Computed values

| compound | symmetry | case | theory | remark | volume [Å³/atom] | measured |
|---|---|---|---|---|---|---|
| Ir2CoPdSi2 | P3m1 | -3% biaxial strain in the (0001) plane | HSE06 hybrid DFT | doubtful | 13.2 | - |
| TiMoZrHfO8 | #16 | +1.6% [010] uniaxial strain | DFT (PBEsol) | - | 10.5 | - |
| delta′-NbN | - | under an applied pressure of 1.5 GPa | PET-OMat-S (machine-learned potential) | - | 11.1 | NbN (P63/mmc) at ambient pressure: volume = 10.55 Å³/atom (diffraction) |
| Ba4CaO5 | I4/m | - | DFT (PBEsol) | - | 19.2 | - |